Computed values

When CaCuP in P6₃/mmc (+3% uniaxial strain along [0001]) is calculated with PET-OMAD-S (machine-learned potential), the lowest zone-center optical phonon frequency (negative if imaginary) is 94.96 cm⁻¹.

When cubic MoC in Fm3̄m (at 3 GPa) is calculated with revTPSS, the mean atomic volume is 10.2 Å³ per atom.

When NbAs in I4₁md is calculated with PBE, the ρ_calc is 7.843 g/cm3, the mean nearest-neighbour distance is 2.633 angstrom, the cell length a is 3.477 angstrom, the length of lattice vector c is 11.76 angstrom and the average As-site bond length (6 nearest neighbors) is 2.638 angstrom. In experiments on NbAs (I41md), the density is 7.93 g/cm³ (tetragonal) and a = 3.45, c = 11.671 Å (single crystal, 295 K, single-crystal X-ray diffraction).

When Li₂MnTa₃O₈ in R3m (+3% uniaxial strain along [0001], other dimensions held) is calculated with PBEsol, the mean nearest-neighbour distance is 2.018 angstrom, the shortest Ta–X distance (X in the first shell) is 2.029 angstrom and the maximum first-shell Ta–neighbour separation r_max is 2.147 angstrom.

We ran PET-OMat-S+D3(BJ) (machine-learned potential) on W₅S₆Se₄ in Cm and found that its G_Hill is 37.84 GPa, its Young's modulus E in the Hill approximation is 93.05 GPa and its VRH Poisson's ratio is 0.230.

We ran PBE on BeHgS₂ in R3m and found that its lowest zone-center optical phonon frequency (negative if imaginary) is 57.95 cm⁻¹.

When rock-salt VC in Fm3̄m is calculated with SCAN, the DOS within ~0.2 eV of E_F is 0.534 states/eV per atom and the mean Fermi velocity ⟨v_F⟩ is 4.924 10⁵ m/s.

When Cs3ZnCl5 in I4/mcm (+1% uniaxial strain along [100]) is calculated with PBE, the electron effective mass is 0.42 m_0.

When C in R3̄m (+2.4% biaxial strain in the (0001) plane) is calculated with rev-vdW-DF2, the cell length a is 2.525 angstrom, the length of lattice vector c is 20.67 angstrom, the ρ_calc is 2.097 g/cm3, the mean nearest-neighbour distance is 1.458 angstrom, the shortest C–X distance (X in the first shell) is 1.458 angstrom and the maximum first-shell C–neighbour separation r_max is 1.458 angstrom. When unstrained C (graphite, P63/mmc) is measured, the density is 2.25 g/cm³ (fibre).

We ran PBEsol on A-type La₂O₃ (at 9 GPa) and found that its mean atomic volume is 14.9 Å³ per atom. Experimentally, La2O3 (Ia-3) at ambient pressure has a volume of 18.62 Å³/atom (diffraction).

When AuCoAs in P-62m (at 5 GPa) is calculated with PBEsol, the DOS within ~0.2 eV of E_F is 0.944 states/eV per atom, the degree of spin polarisation around E_F is -54.84 % and the largest local spin magnetic moment μ_spin is 0.820 Bohr magnetons.

We ran LDA on WMoSeSTe₂ in P3m1 and found that its hole effective mass (harmonic mean over directions) is 1.107 m_0.

When Li4SrSe2I2 in P4/mmm is calculated with LAK, the hole effective mass (harmonic mean over directions) is 0.786 m_0.

When NbMo₃O₈ in Cmmm is calculated with PBEsol, the mean atomic volume is 11.1 Å³ per atom.

When CaZrO₃ in Cm (-0.8% biaxial strain in the (010) plane) is calculated with PBE, the theoretical direct gap E_g,dir is 3.158 eV.

We ran PBE+U on CaAlVO₅ in P3₁21 and found that its formation energy per atom is -2.97 eV atom⁻¹.